Calculated properties

[DFT (PBE)] AlB2P3 in P3m1, No. 156, point defect P(B)⁰ (site 2 of 2), 24-atom cell, chemical potentials of the pure elements: defect formation enthalpy ΔH_f = 2.1 eV
[DFT (PBE)] hafnium niobium sulfide (HfNb3S8), 2D sheet: electron work function = 6.0 eV
[DFT (PBEsol)] CsI in Fm-3m, (110) surface, 5.4 Å film: calculated direct gap E_g,dir = 3.881 eV; vs measured: bulk CsI (Pm-3m): band gap = 6.2 eV
[RPBE] Cd5S4Se in R3m, No. 160: calculated largest spacing between adjacent energy levels near the Fermi level = 0.967 eV, calculated HOMO-LUMO gap = 0.967 eV
[DFT (PBE)] scandium aluminum indium nitride (ScAl2InN4) in Cm, No. 8: ε_∞ (isotropic average) = 7.489, orientationally averaged refractive index in the long-wavelength limit = 2.736
[PBE+D4] hcp Zn (10-10) surface in P6_3/mmc, No. 194, slab thickness = 9.1 Å: D(E) averaged from about 0.4 eV below to about 0.4 eV above E_F = 0.318 states/eV per atom
[DFT (PBE)] AgAuAs2O6 in C2/c: mean interatomic distance between silver and its 2 nearest neighbouring atoms = 2.234 Å, mean interatomic distance between gold and its 2 nearest neighbouring atoms = 2.013 Å
[vdW-DF-C09] InAl3O6 in R3, Cd substituting for In, 1 in 4 (remark: doubtful: it includes the strain energy of another functional's geometry): substitution energy = 2.7 eV